{"compound": "CdZnSSe", "space_group": "P3m1", "system": "(0001)-plane biaxial strain: -0.75%", "method": "Stillinger-Weber (force field)", "remark": "without LO-TO splitting", "top optical phonon [cm-1]": 430}
{"compound": "B1 ScS", "method": "PET-OMAD-S (machine-learned potential)", "remark": "without LO-TO splitting", "top optical phonon [cm-1]": 332}
{"compound": "MoS2", "system": "sheet, -1.6% biaxial strain in its plane", "method": "GGA-PBEsol", "remark": "without LO-TO splitting", "top optical phonon [cm-1]": 479}
{"compound": "Ag2GaAlS4", "space_group": "I-4", "system": "(001) in-plane biaxial strain of +2.4%, no out-of-plane cell relaxation", "method": "PET-OMAD-S (machine-learned potential)", "remark": "without LO-TO splitting", "top optical phonon [cm-1]": 395}
{"compound": "PbSrHfTiO6", "space_group": "F-43m", "method": "GGA-PBE", "remark": "without LO-TO splitting", "top optical phonon [cm-1]": 812}
{"compound": "Mg2OsH6", "space_group": "Fm-3m", "system": "-1% biaxial strain in the (111) plane", "method": "GGA-PBEsol", "remark": "without LO-TO splitting", "top optical phonon [cm-1]": 2104}
{"compound": "ZnGeCS", "space_group": "Pmm2", "method": "GGA-PBEsol", "remark": "without LO-TO splitting", "top optical phonon [cm-1]": 720}
{"compound": "HfSiS", "space_group": "P4/nmm", "system": "(001)-plane biaxial strain: -1%", "method": "MACE-MPA-0 (machine-learned potential)", "remark": "without LO-TO splitting", "top optical phonon [cm-1]": 311}
{"compound": "CsKCa2Sb2", "space_group": "Pmmm", "method": "DFT-LDA", "remark": "without LO-TO splitting", "top optical phonon [cm-1]": 192}
{"compound": "RhAl", "space_group": "Pm-3m", "system": "lattice fixed to that of NiAl", "method": "MACE-MPA-0 (machine-learned potential)", "remark": "without LO-TO splitting", "top optical phonon [cm-1]": 360}
{"compound": "BiCuSeO", "space_group": "P4/nmm", "system": "at 10 GPa", "method": "DFT-LDA", "remark": "without LO-TO splitting", "top optical phonon [cm-1]": 469}
{"compound": "MoGePt", "space_group": "I4mm", "method": "MACE-MPA-0 (machine-learned potential)", "remark": "doubtful: it relaxed to a cell whose proportions differ from the given one's by over 8%; without LO-TO splitting", "top optical phonon [cm-1]": 155}
{"compound": "Ni7Al2Ga2", "space_group": "P-6m2", "method": "PET-OMat-S (machine-learned potential)", "remark": "without LO-TO splitting", "top optical phonon [cm-1]": 377}
{"compound": "CdIn2HfO6", "space_group": "P-6m2", "method": "MACE-MPA-0 (machine-learned potential)", "remark": "without LO-TO splitting", "top optical phonon [cm-1]": 606}
{"compound": "spinel CdAl2O4", "method": "GGA-PBEsol", "remark": "without LO-TO splitting", "top optical phonon [cm-1]": 764}
{"compound": "Cd6S5Se", "space_group": "P-4m2", "method": "PET-OMAD-S+D3(BJ) (machine-learned potential)", "remark": "without LO-TO splitting", "top optical phonon [cm-1]": 296}
{"compound": "HfZrTaN3", "space_group": "P-3m1", "method": "MACE-MPA-0 (machine-learned potential)", "remark": "without LO-TO splitting", "top optical phonon [cm-1]": 502}
{"compound": "zinc-blende SnC", "method": "GGA-PBEsol", "remark": "without LO-TO splitting", "top optical phonon [cm-1]": 552}
{"compound": "GaAlPSb", "space_group": "R3m", "system": "(10-10)-plane biaxial strain: +1.5%", "method": "PET-OMat-S (machine-learned potential)", "remark": "without LO-TO splitting", "top optical phonon [cm-1]": 361}
{"compound": "Pt6GaBi", "space_group": "P4/mmm", "method": "PET-OMAD-S (machine-learned potential)", "remark": "without LO-TO splitting", "top optical phonon [cm-1]": 183}
{"compound": "Bi2Se2Te", "system": "two-dimensional (2D) nanosheet", "method": "DFT-LDA", "remark": "without LO-TO splitting", "top optical phonon [cm-1]": 174}
{"compound": "B2 WMo", "space_group": "Pm-3m", "method": "RPBE", "remark": "without LO-TO splitting", "top optical phonon [cm-1]": 178}
{"compound": "In3GaSe3S", "space_group": "P3m1", "method": "PET-OMAD-S+D3(BJ) (machine-learned potential)", "remark": "without LO-TO splitting", "top optical phonon [cm-1]": 283}
{"compound": "CdCo4O5", "space_group": "I-4m2", "method": "PET-OMat-S (machine-learned potential)", "remark": "without LO-TO splitting", "top optical phonon [cm-1]": 514}
{"compound": "CuSbF2Br2", "space_group": "Pmn2_1", "method": "SevenNet-l3i5+D3(BJ) (machine-learned potential)", "remark": "without LO-TO splitting", "top optical phonon [cm-1]": 435}
{"compound": "chlorargyrite (AgCl)", "system": "+1.6% strain applied along the [001] axis", "experiment": "unstrained AgCl (Fm-3m): highest zone-centre phonon 119 cm⁻¹ (25 K, far-infrared reflection)", "method": "GGA-PBE", "remark": "without LO-TO splitting", "top optical phonon [cm-1]": 100}
{"compound": "AgTl", "space_group": "P4/mmm", "method": "PET-OMat-S (machine-learned potential)", "remark": "doubtful: it relaxed to a cell whose proportions differ from the given one's by over 8%; without LO-TO splitting", "top optical phonon [cm-1]": 90}
{"compound": "Mg3Sb2", "space_group": "P-3m1", "method": "LAK", "remark": "without LO-TO splitting", "top optical phonon [cm-1]": 249}
{"compound": "HfCoB", "space_group": "P-62m", "method": "MACE-MPA-0 (machine-learned potential)", "remark": "without LO-TO splitting", "top optical phonon [cm-1]": 478}
{"compound": "Y4P2O3", "space_group": "P-6m2", "method": "SevenNet-0+D3(BJ) (machine-learned potential)", "remark": "without LO-TO splitting", "top optical phonon [cm-1]": 548}
{"compound": "Nb3Mo3CuAl", "space_group": "R3", "method": "MACE-MPA-0 (machine-learned potential)", "remark": "without LO-TO splitting", "top optical phonon [cm-1]": 280}
{"compound": "CuPt-ordered GaP0.5As0.5", "space_group": "R3m", "method": "GGA-PBE", "remark": "without LO-TO splitting", "top optical phonon [cm-1]": 338}